Calculated properties

1. Zr$_{6}$WPt (space group I4/mmm), at 3 GPa: GGA-PBEsol volume 19.5 Å³/atom
2. HfZr$_{2}$Zn$_{3}$ (space group P4/mmm): LDA volume 17.0 Å³/atom
3. LaInAlGe2 (space group P3m1): HSE volume 24.3 Å³/atom
4. Pb$_{2}$Sn$_{4}$Se$_{5}$Te (space group P3m1): GGA-PBEsol volume 27.7 Å³/atom
5. NbCu (space group P2/m): GGA-PBEsol volume 14.5 Å³/atom
6. Mg$_{2}$ZrAu$_{4}$Ge (space group P4/mmm): SevenNet-0 (machine-learned potential) volume 18.8 Å³/atom
7. NiCu$_{7}$ (space group Fm$\bar{3}$m): AM05 volume 11.2 Å³/atom
8. YZrTe (space group P4/nmm): mBEEF volume 24.7 Å³/atom
9. TiMoN$_{2}$ (space group P312): GGA-PBEsol volume 9.6 Å³/atom
10. Pt$_{3}$Pd (space group Cmmm): r²SCAN-L volume 15.5 Å³/atom
11. CMoN₂Nb₃ (space group Imm2): PET-MAD-S 1.6 (machine-learned potential) volume 11.9 Å³/atom
12. Al$_{2}$S$_{2}$Se (space group Immm): rev-vdW-DF2 volume 19.5 Å³/atom
13. CN₂Ta₂W (space group Pm): r²SCAN volume 11.3 Å³/atom
14. BaTa$_{2}$As$_{2}$O$_{11}$ (space group R$\bar{3}$m), -1.2% biaxial strain in the (11-20) plane: PET-MAD-S 1.6 (machine-learned potential) volume 15.3 Å³/atom
15. Nb5WC3 (space group P3m1): GGA-PBEsol volume 13.5 Å³/atom
16. aluminium vanadate (space group F$\bar{4}$3m): LDA volume 20.9 Å³/atom
17. TlHHfF6 (space group P1): SevenNet-0 (machine-learned potential) volume 18.5 Å³/atom
18. Zr$_{4}$Fe$_{2}$Ni$_{2}$Bi$_{3}$Sb (space group C2): r²SCAN+rVV10 volume 19.5 Å³/atom
19. VRh (space group Pmma): GGA-PBEsol volume 13.2 Å³/atom [expt.: VRh (P4/mmm): volume 13.58 Å³/atom (diffraction)]
20. NiAg$_{2}$ (space group I4/mmm): EAM (force field) volume 15.5 Å³/atom
21. MgTlBiCl6 (space group P312), +2.4% biaxial strain in the (11-20) plane: r²SCAN volume 31.9 Å³/atom
22. barium (space group Im$\bar{3}$m), +1.5% biaxial strain in the (001) plane: PET-OMat-S (machine-learned potential) volume 64.4 Å³/atom [expt.: unstrained Ba (Im-3m): volume 62.50 Å³/atom (5 K, diffraction)]
23. Mn$_{2}$FeSn (space group F$\bar{4}$3m): r²SCAN volume 14.9 Å³/atom
24. FePt2Ni (space group P4/mmm): MACE-MPA-0 (machine-learned potential) volume 13.8 Å³/atom